{"compound": "ZrInAl2", "space_group": "P4/mmm", "method": "MACE-MPA-0 (machine-learned potential)", "volume [A^3/atom]": 19}
{"compound": "Li7Al3", "space_group": "C2/m", "method": "r²SCAN", "volume [A^3/atom]": 16}
{"compound": "calcium thiosilicate", "space_group": "P2_1/m", "method": "r²SCAN", "volume [A^3/atom]": 22}
{"compound": "SrCaPd2Al4Si2", "space_group": "C2", "system": "+1.2% (100) biaxial strain", "method": "HSE", "volume [A^3/atom]": 19}
{"compound": "Rb4O8ICl3", "space_group": "Imm2", "system": "-1% uniaxial strain along [010]", "method": "GGA-PBEsol", "volume [A^3/atom]": 20}
{"compound": "Zr3O", "space_group": "P6_322", "method": "r²SCAN+rVV10", "volume [A^3/atom]": 18, "experimental value": "Zr3O (R-3c): volume = 17.83 Å³/atom (diffraction)"}
{"compound": "BaRu2SiP", "space_group": "I4mm", "system": "under uniaxial strain of -2% in the [001] direction", "method": "OFR2", "volume [A^3/atom]": 19}
{"compound": "Be4Hg3S6Se", "space_group": "R3m", "method": "PET-OMat-S (machine-learned potential)", "volume [A^3/atom]": 20}
{"compound": "TiVSi", "space_group": "P4/nmm", "method": "LAK", "volume [A^3/atom]": 15}
{"compound": "PdCoSi4", "space_group": "R-3m", "method": "GGA-PBEsol", "volume [A^3/atom]": 14}
{"compound": "Ti2Cu3", "space_group": "I4/mmm", "system": "+0.5% (001) biaxial strain", "method": "SevenNet-l3i5 (machine-learned potential)", "volume [A^3/atom]": 14, "experimental value": "unstrained Ti2Cu3 (I4/mmm): volume = 13.77 Å³/atom (diffraction)"}
{"compound": "BaSCl", "space_group": "C2/m", "method": "GGA-PBEsol", "volume [A^3/atom]": 28}
{"compound": "chromium ditelluride", "space_group": "Pnnm", "system": "+1% (001) biaxial strain", "method": "GGA-PBEsol", "remark": "not the ground state", "volume [A^3/atom]": 23}
{"compound": "Sr2HgPAs", "space_group": "Cmc2_1", "method": "r²SCAN", "volume [A^3/atom]": 28}
{"compound": "Sr2YCo3O8", "space_group": "I4/mcm", "method": "PBE+U", "volume [A^3/atom]": 12}
{"compound": "PdS6Br2", "space_group": "P-1", "system": "-1% uniaxial strain along [001]", "method": "r²SCAN+rVV10", "volume [A^3/atom]": 24}
{"compound": "RbSnBi", "space_group": "P63mc", "method": "r²SCAN", "volume [A^3/atom]": 41}
{"compound": "C18H4F4N4S4", "space_group": "P-1", "system": "under 4.5 GPa", "method": "r²SCAN+D3(BJ)", "volume [A^3/atom]": 10, "experimental value": "C18H4F4N4S4 (P-1) at ambient pressure: volume = 12.15 Å³/atom (93 K, diffraction)"}
{"compound": "ordered Si0.5Ge0.5C", "space_group": "P3m1", "method": "GFN1-xTB (tight binding)", "volume [A^3/atom]": 12}
{"compound": "Ga2AlN2P", "space_group": "P63mc", "system": "-1.5% uniaxial strain along [1-100]", "method": "r²SCAN+rVV10", "volume [A^3/atom]": 14}
{"compound": "MnIrCoSn", "space_group": "F-43m", "method": "SOGGA", "volume [A^3/atom]": 14}
{"compound": "TiNi5Cu2", "space_group": "I4/mmm", "system": "-0.8% (001) biaxial strain", "method": "r²SCAN+rVV10", "volume [A^3/atom]": 11}
{"compound": "Ca3Mn2CoRu3P6", "space_group": "F222", "method": "MACE-MPA-0 (machine-learned potential)", "volume [A^3/atom]": 15}
{"compound": "B4N3Sb", "space_group": "Amm2", "method": "GGA-PBEsol", "volume [A^3/atom]": 11}
{"compound": "Nb3Al2", "space_group": "P4/mbm", "system": "under 20 GPa", "method": "r²SCAN-L", "volume [A^3/atom]": 15}
{"compound": "C6N6Se3", "space_group": "P2_1", "system": "under 2 GPa", "method": "PET-OMat-S+D3(BJ) (machine-learned potential)", "volume [A^3/atom]": 14, "experimental value": "C6N6Se3 (Pbca) at ambient pressure: volume = 18.94 Å³/atom (200 K, diffraction)"}
{"compound": "Te3MoO12", "space_group": "Pmmm", "method": "r²SCAN", "volume [A^3/atom]": 13}
{"compound": "Sb2PTe3", "space_group": "Cm", "method": "rVV10", "volume [A^3/atom]": 32}
{"compound": "RhSn", "space_group": "Pnma", "system": "-2.4% (100) biaxial strain", "method": "SevenNet-l3i5 (machine-learned potential)", "remark": "doubtful: it relaxed to a cell whose proportions differ from the given one's by over 8%", "volume [A^3/atom]": 19, "experimental value": "unstrained RhSn (P213): volume = 16.92 Å³/atom (diffraction)"}
{"compound": "Zr2Ta2C3", "space_group": "C2/m", "method": "MACE-MPA-0 (machine-learned potential)", "volume [A^3/atom]": 13}
{"compound": "CI4", "space_group": "I-42m", "system": "+0.8% uniaxial strain along [110]", "method": "HSE06+D3", "volume [A^3/atom]": 41}
{"compound": "NbWPtCu", "space_group": "Pmm2", "system": "under 4 GPa", "method": "HSE", "volume [A^3/atom]": 15}